Simulation summary

r2SCAN+rVV10 run on ordered Zr0.5Ti0.5C [#12] finished: computed Eg = 0.00 eV
DFT-LDA run on ordered Sb2Se0.75S0.25 [#156], in the unit cell of Bi8Se3S (remark: doubtful) finished: electronic density of states near the Fermi level (within about 0.4 eV) = 0.467 states/eV per atom
HSE06@PBE run on Cl5Re2S4 [#1] finished: net magnetic moment μ = 0.09 Bohr magnetons per atom
optB88-vdW run on cubic lead scandium tantalate [#225] finished: CBM effective mass = 0.28 m_e
DFT-LDA run on cubic SrHfO3 [Pm-3m] (remark: doubtful: it includes the strain energy of another functional's geometry) finished: enthalpy of formation = -3.67 eV atom⁻¹ [experimental value: SrHfO3 (Pnma): formation enthalpy -1784 kJ/mol (298 K, Kubaschewski's thermochemical tables)]
rev-vdW-DF2 run on CuAu-type copper indium telluride finished: lowest ω_opt(Γ) (< 0 if imaginary) = 40.01 cm^-1
r2SCAN meta-GGA run on stishovite (silicon dioxide) [#136], +0.75% [110]/[001] shear strain finished: computed smallest valence-to-conduction band gap at the same k-point = 6.056 eV [experimental value: unstrained SiO2 (P42/mnm): optical gap 8.75 eV (single crystal, 290 K, optical absorption threshold)]
vdW-DF-C09 run on InSb3Te6 [#160] finished: computed Eg = 0.00 eV
GW (G0W0 from PBE) run on 6H-silicon carbide [#186] finished: computed smallest valence-to-conduction band gap at the same k-point = 4.051 eV [experimental value: SiC (cubic, F-43m): smallest direct gap 6.0 eV (300 K)]
DFT-LDA run on Al5BN3P3 [#8] finished: electronic density of states near the Fermi level (within about 0.4 eV) = 0.061 states/eV per atom
MACE-MPA-0 (machine-learned potential) run on BaSrZr2O6 [Pmm2] finished: volume per atom = 15.1 Å3/atom
EAM (force field) run on Zr2PtAg intermetallic [#123] (remark: doubtful: it relaxed to a cell whose proportions differ from the given one's by over 8%) finished: lowest ω_opt(Γ) (< 0 if imaginary) = 91.16 cm^-1
DFT (PBE) run on As2Ga3P [#8], [010] axis strained uniaxially by +1% finished: distance from As to its farthest first-shell neighbor = 2.510 angstrom, ⟨ε⊥⟩ = -0.215 %
PET-OMAD-S (machine-learned potential) run on hafnium zirconium titanium nitride (HfZrTiN3) [#44] finished: volume per atom = 10.9 Å3/atom
GFN1-xTB (tight binding) run on SiGe [P3m1], +0.75% uniaxial strain along [0001] finished: lowest ω_opt(Γ) (< 0 if imaginary) = 38.92 cm^-1
DFT-LDA run on MgBeO2 [P3m1], +0.5% uniaxial strain along [1-100] finished: strain-induced change in total energy = 0.111 meV/atom, uniaxial normal stress (compression negative) = 0.777 GPa
r2SCAN meta-GGA run on ordered Hf0.5Zr0.5SiO4 [#35] finished: CBM effective mass = 1.94 m_e
HSE06 hybrid DFT run on zirconium(IV) sulfide, nanosheet finished: E_vac − E_CBM = 4.98 eV
MACE-MPA-0 (machine-learned potential) run on Mn2FeCo3Ni6 intermetallic [#25], -0.8% (001) biaxial strain finished: strain-induced change in total energy = 1.275 meV/atom, half-trace of the in-plane stress tensor (compression negative) = -2.284 GPa
DFT (PBE) run on BaBr2ClCs [#123], in the unit cell of CsPbClBr2 finished: elastic stiffness constant C33 = 78.41 GPa, elastic stiffness constant C44 = 1.71 GPa
GFN1-xTB (tight binding) run on CN5Ti6 [#10], +2.4% (001) biaxial strain finished: volume per atom = 9.6 Å3/atom
DFT (PBE) run on β-silicon nitride, +0.75% [11-20]/[1-100] shear strain finished: mean nearest-neighbour (NN) spacing = 1.744 angstrom, shortest Si–neighbor distance in the first coordination shell = 1.741 angstrom, distance from Si to its farthest first-shell neighbor = 1.749 angstrom
PET-MAD-S 1.6 (machine-learned potential) run on Si3C2Ge [Cm] (remark: without LO-TO splitting) finished: highest phonon wavenumber at q = 0 (without LO–TO splitting) = 800 cm^-1
rSCAN run on Al3As2P [#156], in the unit cell of Ga3PAs2 finished: reciprocal of the direction-averaged inverse hole effective mass = 0.299 m_e